r²SCAN+rVV10 run on AuCs2ICl6 in I4/mmm, tetragonal finished: first-neighbor distance r(Au–Cl) = 2.32 Å, first-neighbor distance r(I–Cl) = 2.59 Å, first-neighbor distance r(Cs–Cl) = 3.82 Å
r2SCAN meta-GGA run on In5PtY3 in P-62m, hexagonal finished: mean Bader basin volume V_Bader of Y = 17.5 Å3, mean Bader basin volume V_Bader of Pt = 27.5 Å3, mean Bader basin volume V_Bader of In = 27.3 Å3
r2SCAN meta-GGA run on Ti4ScS8 in R-3m, rhombohedral finished: lightness (L*) = 69, a* value = -3, b* (CIELAB color) = 27, C*ab = 27
r2SCAN meta-GGA run on Ga2Pt4Ca in P42/mnm, tetragonal finished: lightness (L*) = 79, a* value = -3, b* (CIELAB color) = 1, C*ab = 3
HSE06 hybrid DFT run on AgAlSe2 in P3m1 finished: computed min. direct gap = 1.98 eV, computed band gap with SOC = 1.83 eV; vs observed: AgAlSe2 (I-42d): band gap = 2.55 eV
r2SCAN meta-GGA run on GaZnCu in Pnma, orthorhombic finished: heat of formation = -0.07 eV per atom
r²SCAN+rVV10 shifted to the HSE06 gap run on Cs2CuCmBr6 in Fm-3m, cubic finished: long-wavelength refractive index = 1.84, optical permittivity ε_opt = 3.37, n(589 nm) = 1.87, Abbe coefficient = 34, direct optical absorption onset E_onset at 1 μm⁻¹ = 4.28 eV, computed optical absorption onset relative to Eg = 0.59 eV
r2SCAN meta-GGA run on MgRhAl11 in C2/m finished: number of 4d electrons per rhodium atom in filled states = 8.5, mean energy of the filled rhodium 4d states measured from the Fermi level = -3.62 eV, number of 3p electrons per aluminum atom in filled states = 2.2, mean energy of the filled aluminum 3p states measured from the Fermi level = -4.43 eV
r2SCAN meta-GGA run on GaZnBa in P-6m2, hexagonal finished: ρλ product along the least favorable axis = 49.1 ×10⁻¹⁶ Ω m², transport spin polarization = -11 %
r2SCAN meta-GGA run on Sr2ZnReO6 in P21/c finished: pressure coefficient of the band gap dE_g/dP = 4.0 meV/GPa, computed volumetric deformation potential of the energy gap = -0.59 eV, computed volume deformation potential of the minimum direct band gap = -0.53 eV, d ln M/d ln V = 0.66, bulk modulus of elasticity = 147 GPa
r2SCAN meta-GGA run on InPt2Sc2 in P4/mbm, tetragonal finished: density of states at the Fermi level = 0.51 per eV per atom
r2SCAN meta-GGA run on UGd2S5 in Pnma, orthorhombic finished: size of the spin moment per gadolinium atom with spin-orbit interaction included = 6.96 Bohr magnetons, size of the spin moment per uranium atom with spin-orbit interaction included = 1.72 Bohr magnetons, net spin moment with SOC = 1.88 μB per formula unit
r²SCAN+U run on Mo5Fe4CoSr10O30 in P1, triclinic finished: d ln M/d ln V = -1.04, bulk modulus of elasticity = 139 GPa
r2SCAN meta-GGA run on RuW3 in Pm-3n, cubic finished: ωp = 4.29 eV, root-mean-square Fermi velocity = 3.24 ×10⁵ m/s, bulk resistivity × electron mean free path = 9.62 ×10⁻¹⁶ Ω m²
r²SCAN+rVV10 run on ZrTeS in Pm finished: average Bader charge of Zr = 1.80 e, average Bader charge of Te = -0.62 e, average Bader charge of S = -1.18 e
r2SCAN meta-GGA run on CuIr3La2Si4 in P-4m2, tetragonal finished: magnitude of CQ(Cu) = 15.2 MHz, maximum copper nuclear quadrupole resonance (NQR) frequency = 7.59 MHz